We ran HSE06 on TaHfSi2 (P4/mmm) and found that its density of states within about 0.2 eV of the Fermi level is 0.512 states/eV per atom and its mean Fermi velocity is 5.560 10⁵ m/s.
When Au2Y2S3O (Pm) is calculated with PBEsol (remark: doubtful), the mean distance to the nearest neighbour is 2.221 Å, the mean distance from O to its nearest neighbour is 2.082 Å and the mean distance from S to its nearest neighbour is 2.276 Å.
When GaZr2N (R3m) is calculated with r2SCAN, the lattice constant a is 3.250 Å, the lattice constant c is 21.19 Å, the density is 6.843 g/cm³ and the mean distance to the nearest neighbour is 2.428 Å.
We ran PET-OMat-S (machine-learned potential) on InAlSe2 (C2/c) and found that its volume is 28.7 Å³ per atom.
We ran PBEsol on SnWO4 (Pnna) (biaxially strained by +0.75% in the (100) plane) and found that its volume is 13.8 Å³ per atom. In the lab, unstrained SnWO4 (Pnna) shows a volume of 13.65 Å³/atom (diffraction).
We ran r2SCAN on CuAgSb (F-43m) and found that its lattice constant a is 6.158 Å, its density is 8.337 g/cm³, its mean distance to the nearest neighbour is 2.667 Å, its shortest distance from Sb to its first shell of neighbours is 2.667 Å and its longest distance from Sb to its first shell of neighbours is 2.667 Å.
When Ga4NP2Bi (Pmm2) is calculated with r2SCAN (remark: doubtful: the cell may not be fully relaxed; without LO-TO splitting), the highest zone-center phonon frequency is 434 cm⁻¹.
We ran SevenNet-l3i5 (machine-learned potential) on RbCd2BO3Cl2 (R32) and found that its elastic constant C44 is 4.65 GPa, its highest zone-centre vibration of the computed cell is 1175 cm⁻¹, its Poisson's ratio (Hill average) is 0.314, its longitudinal speed of sound in a polycrystal is 3.212 km/s, its transverse speed of sound in a polycrystal is 1.674 km/s and its elastic Debye temperature is 186.1 K.